Q: What does r²SCAN give for IrRuO4 (space group P21/c) (1/1 SL)?
A: The average volume per atom is 9.6 Å³ per atom.

Q: What does GGA-PBEsol give for Ru2CuAl3 (space group Cmmm)?
A: The average volume per atom is 13.1 Å³ per atom.

Task: estimate the r²SCAN result for TiCoPtAl (space group Pmma).
Answer: average volume per atom 13.7 Å³ per atom

Task: estimate the GGA-PBEsol result for La2TaNbO8 (space group Cm) (2/2 SL).
Answer: average volume per atom 13.5 Å³ per atom

Task: estimate the GGA-PBEsol result for Sc3Ru2Fe (space group P4/mmm).
Answer: average volume per atom 15.7 Å³ per atom

Task: estimate the rev-vdW-DF2 result for Ga2B2N3Sb (space group R3m).
Answer: average volume per atom 11.6 Å³ per atom

Q: What does GGA-PBEsol give for Ta5VPdAu (space group Pmm2) (3 + 3 superlattice)?
A: The average volume per atom is 16.6 Å³ per atom.

Task: estimate the r²SCAN result for TaNbCo8Cu2 (space group P-4m2) (2/2 SL).
Answer: average volume per atom 12.1 Å³ per atom

Task: estimate the PET-OMat-S (machine-learned potential) result for VCrSnC (space group P-3m1).
Answer: average volume per atom 13.3 Å³ per atom

Task: estimate the HSEsol result for TiTaRuCo3 (space group R3m).
Answer: average volume per atom 12.4 Å³ per atom

Task: estimate the r²SCAN result for Hf4Ga2BC (space group R3m) (1/1 SL).
Answer: average volume per atom 16.9 Å³ per atom

Q: What does r²SCAN+rVV10 give for Ba2La4FeCo (space group R3m) (2/2 SL)?
A: The average volume per atom is 35.5 Å³ per atom.

Q: What does PBEsol+D3(BJ) give for CuAu-ordered CuInS2 (space group P-4m2)?
A: The average volume per atom is 20.2 Å³ per atom.
Experimentally, CuInS2 (I-42d) has a volume of 21.20 Å³/atom (diffraction).

Task: estimate the PET-OMAD-S (machine-learned potential) result for InAu2Bi (space group Amm2).
Answer: average volume per atom 22.1 Å³ per atom

Task: estimate the r²SCAN result for CaCo2Ga2 (space group Fddd).
Answer: average volume per atom 17.0 Å³ per atom

Q: What does SevenNet-0 (machine-learned potential) give for MgVIrZn (space group F-43m)?
A: The average volume per atom is 14.7 Å³ per atom.

Task: estimate the rVV10 result for CoNi3Se2S2 (space group P-42m) (2/2 SL).
Answer: average volume per atom 17.9 Å³ per atom

Q: What does LDA give for C15 NbCo2?
A: The average volume per atom is 11.9 Å³ per atom.
As measured, it has a volume of 12.95 Å³/atom (diffraction).

Task: estimate the HSE06 result for CsRbKCu3AsP (space group R3m) (1/1 SL).
Answer: average volume per atom 28.2 Å³ per atom

Task: estimate the CHGNet 0.3.0 (machine-learned potential) result for dititanium carbide (space group I41/amd).
Answer: average volume per atom 13.3 Å³ per atom

Task: estimate the GGA-PBEsol result for Ca2HfTiSb4 (space group P2/m) (1 + 1 superlattice).
Answer: average volume per atom 26.2 Å³ per atom

Task: estimate the HSE06 result for Mg2Zn2S2SeTe (space group Pmm2) (1 + 1 superlattice).
Answer: average volume per atom 24.4 Å³ per atom

Task: estimate the HSE06 result for CsRb3Pt2Sb4 (space group Amm2).
Answer: average volume per atom 37.5 Å³ per atom

Q: What does SevenNet-l3i5 (machine-learned potential) give for CaYPd4Si2P2 (space group Pmn21) (2 + 2 superlattice)?
A: The average volume per atom is 17.1 Å³ per atom.

Task: estimate the GGA-PBEsol result for gadolinium indate (space group P-3m1) (2/2 SL).
Answer: average volume per atom 13.0 Å³ per atom
Experimentally, GdInO3 (P63cm) has a volume of 14.27 Å³/atom (273 K, diffraction).

Q: What does HSE06 give for Mn2FeIr2CoAlGa (space group Pmm2) (1/1 SL)?
A: The average volume per atom is 13.7 Å³ per atom.

Task: estimate the r²SCAN+D3(BJ) result for Hf2Sn2S2Se5Te (space group P3m1) (4/4 SL).
Answer: average volume per atom 25.6 Å³ per atom

Task: estimate the SevenNet-l3i5 (machine-learned potential) result for CrFeNi8 (space group P4/m) (1/1 SL).
Answer: average volume per atom 10.9 Å³ per atom

Q: What does r²SCAN give for NaBC (space group P63/mmc)?
A: The average volume per atom is 9.5 Å³ per atom.

Q: What does GGA-PBEsol give for VWNi8 (space group Pmmn) (2/2 SL)?
A: The average volume per atom is 11.1 Å³ per atom.

Task: estimate the SevenNet-0 (machine-learned potential) result for TaN (space group P-62m).
Answer: average volume per atom 11.5 Å³ per atom
Experiment gives it a volume of 11.34 Å³/atom (diffraction).

Q: What does r²SCAN give for Co2Ir2Rh (space group P4/n) (2/2 SL)?
A: The average volume per atom is 13.0 Å³ per atom.